Computed values

Task: estimate the SevenNet-0 (machine-learned potential) result for body-centered cubic elemental lithium.
Answer: bulk elastic modulus 18 GPa
Experimentally, Li (Im-3m) has a bulk modulus of 11.6 GPa (experimental value quoted from Kittel's table).

Q: What does PET-OMat-S (machine-learned potential) give for PdNi3Ge4 (Pm)?
A: The lowest Γ-point phonon frequency excluding acoustic modes (imaginary reported as negative) is 92.47 cm⁻¹.

Task: estimate the r2SCAN+SOC result for B2 ScRu (Pm-3m).
Answer: density of states N(E) averaged over approximately EF ± 0.2 eV 0.847 states/eV per atom and mean carrier speed at the Fermi energy 5.503 10⁵ m/s

Task: estimate the DFT (PBEsol) result for Zn3SSe2 (I-4m2).
Answer: calculated density 5.016 g/cc, average nearest-neighbour interatomic distance 2.387 Å, unit-cell edge length a 3.923 Å, cell parameter along the c axis 16.61 Å and average nearest-neighbor distance at the 4-coordinate Zn site 2.402 Å

Q: What does PET-OMAD-S (machine-learned potential) give for Ga6As (gallium arsenide) (R-3m)?
A: The ΔEf is 0.02 eV per atom.

Task: estimate the Tersoff (force field) result for GeSi7 (P-4m2) ((001) biaxial strain, ε = -2%).
Answer: volume 19.9 Å³ per atom

Q: What does DFT (PBEsol) give for a 2D form of BiSbTe3 (biaxial in-plane strain ε = -1%)?
A: The valence band maximum below the vacuum level is 5.08 eV.

Q: What does HSE06@PBE give for InAlN2 (indium aluminum nitride) (I-42d) ((001) biaxial strain, ε = +2.4%)?
A: The calculated direct band gap is 2.297 eV.
Measurements on Al0.5In0.5N (alloy, wurtzite, P63mc) find an optical gap of 2.56 eV (film, sputtered on sapphire, degenerate n-type 10^20-10^21 cm-3, Burstein-Moss shifted).